DFT results

crystal & space group & system & method & remark & result & experiment \\
\hline
gallium(II) sulfide & - & 2D slab & MACE-MPA-0 (machine-learned potential) & - & highest zone-center phonon frequency of the computed cell 322.5 cm⁻¹ & - \\
AlFeP2S6 & - & sheet & RPBE & doubtful: it includes the strain energy of another functional's geometry & ΔE_f -0.32 eV per atom & - \\
AgAl6(100) & C2/m & 8.7 Å film & PBE & - & electron work function 4.30 eV & - \\
BaIrAgIn2 & I4mm & Pd_Ag, 1 in 5 & PBEsol & - & a-axis lattice constant 4.532 angstrom; c-axis lattice parameter 11.75 angstrom; mean distance between the dopant and its 5 nearest neighbours 2.742 angstrom; per-atom volume change ΔV/V_0 -0.943 % & - \\
ordered InAlSe1.5Te1.5 & - & neutral Te_Se (next to 1 Al and 2 In) in a sheet, 20-atom cell & PBE & doubtful & EA 4.83 eV & - \\
iridium ditelluride & P-3m1 & 2D slab, 3 layers & PBE+D3(BJ) & - & electron work function 4.88 eV & IrTe2 (P-3m1): work function 5.3 eV (single crystal, (001) face, 298 K, photoemission secondary-electron edge) \\
sodium sulfate-V(001) & - & 6.2 Å film & HSE06@PBE & - & ionization potential 8.38 eV & - \\
LiSbSe2 & Cm & - & LDA & doubtful: the gap is so narrow that the bands may be crossed or inverted & calculated lowest direct bandgap 0.056 eV & - \\
MnFe2Co2 & C2/m & (001) surface, 9.1 Å film & PBE & - & electron work function 4.26 eV & - \\
YScTa2O8 & P1 & - & HSE06 & doubtful: it includes the strain energy of another functional's geometry & formation energy referenced to the Pc phases of ScTaO4 and YTaO4 30.87 meV per atom & - \\
ordered Hf0.5Zr0.5SiO4 & I-4m2 & neutral V_Si (site 1 of 2), 36-atom cell & PBE & - & M_tot per cell 4 μ_B; max. atomic spin moment m_s 0.710 μ_B & - \\
ordered Mg0.25Zn0.75O & P3m1 & neutral V_Zn (site 1 of 3), 32-atom cell & WC & doubtful: the moment doesn't fit the electron count, so bands are partly filled on this k-mesh & calculated widest band gap in the vicinity of the Fermi level 1.279 eV; calculated energy gap between occupied and unoccupied states 0.000 eV & Mg0.25Zn0.75O (alloy, wurtzite, P63mc): band gap 3.8 eV (film, 300 K, optical absorption) \\